Benchmark for AgHg3As2Cl3 (C2/c)

Volume. Calculations give 25.64 Å³/atom with r²SCAN+rVV10. Measurements give 25.30 Å³/atom (diffraction).